First-principles data

Formula	Symmetry	Case	Method	Result	expt.
CH₇P₇Se₄	Pc	-	rVV10	lowest optical phonon at the zone centre (negative if imaginary) 15.20 cm⁻¹	-
La₂HfRh₄Sn₃	P-4m2	-	GGA-PBEsol	volume 21.2 Å³ per atom	-
Y₂Os₂CGe₂	C2/m	-	r2SCAN meta-GGA	formation energy -0.71 eV per atom	-
Be₂Cd₃SSe₄	I-4m2	biaxially strained by +3% in the (001) plane, cell otherwise fixed	GGA-PBEsol	hole mass (harmonic mean over directions) 0.266 m_e; energy relative to the unstrained cell 14.59 meV/atom; mean in-plane stress, positive in tension 3.444 GPa	-
alpha-CV₂	-	P = 10 GPa	PBEsol+DMFT	theoretical band gap 0.00 eV	VC0.5 (alloy, orthorhombic, Pbcn) at ambient pressure: band gap = 0 eV (a metal, no gap)
ZnTe (zinc telluride)	P6₄22	biaxially strained by -3% in the (10-10) plane, cell otherwise fixed	GW (G0W0 from HSE06)	theoretical band gap 1.64 eV	unstrained ZnTe (F-43m): band gap = 2.26 eV (bulk)
Zn₄Bi₂O	I4/mmm	-	GGA-PBEsol	density of states within about 0.2 eV of the Fermi level 0.322 states/eV per atom	-
RhTeBr	P3m1	-	r²SCAN+rVV10	volume 25.2 Å³ per atom	-
Mn₂Ga₅	P4/mbm	-	HSE06 hybrid DFT	net magnetic moment 0.96 μB per atom	saturation moment per atom = 0.3871 μB (magnetisation measurement)
HfZrVTe₆	Cm	ferromagnetic	HSE06+D3(BJ)	net magnetic moment 0.19 μB per atom	-
C20H10N2	P-1	at 6 GPa	PET-OMat-S+D3(BJ) (machine-learned potential)	volume 8.0 Å³ per atom	C20H10N2 (P-1) at ambient pressure: volume = 10.24 Å³/atom (100 K, diffraction)
ordered Mg₀.₅Cd₀.₅S	P3m1	-	GGA-PBEsol	volume 23.6 Å³ per atom	-